DFT results

1. Fe₅CoNi₄ [P2/m, #10], (110) facet, 8.5 Å thick: WC workfunction 4.17 eV
2. CoAg [P-6m2], (11-20) surface, 5.3 Å film: PBEsol workfunction 4.40 eV
3. InTe [I4/mcm], (101) surface, 8.1 Å film: LDA theoretical band gap 0.16 eV [observed: bulk InTe (tetragonal TlSe-type, I4/mcm): band gap 0.4 eV (77 K, scanning tunnelling spectroscopy)]
4. C54 TiGe₂, (001) facet, 8.8 Å thick: PBEsol (remark: doubtful: it includes the strain energy of another functional's geometry) specific surface energy 1.79 J/m^2
5. LaGaAl, (100) surface slab, slab thickness of about 13 Å, surface indexed in the ordered cell: PBE workfunction 3.17 eV
6. In₂GaAs₃, (112̄0) surface slab, film thickness ~11 Å, {110}-oriented with respect to the parent cubic axes: optB86b-vdW electron affinity (EA) 4.42 eV
7. AlB₅As₆ [Pm, #6], neutral vacancy on the arsenic sublattice (site 4 of 6), 24-atom supercell, elemental reference states: PBE+D3 (remark: doubtful: it includes the strain energy of another functional's geometry) E_form 1.93 eV
8. ZrTiNbN₃ [Imm2, #44], (010) facet, 4.4 Å thick: PBEsol workfunction 2.80 eV
9. NiCu₅ [C2/m, #12], (010) facet, 3.8 Å thick: PBE workfunction 4.71 eV
10. tetragonal ZrO₂, (100) facet, 9.1 Å thick: PBE E_vac − E_VBM 5.07 eV
11. BaAu₂ [P6/mmm, #191], (112̄0) facet, 9.6 Å thick: PBE (remark: doubtful: it includes the strain energy of another functional's geometry) specific surface energy 0.58 J/m^2
12. half-Heusler HfNiSi, (110) facet, 4.0 Å thick: PET-OMat-S (machine-learned potential) specific surface energy 2.07 J/m^2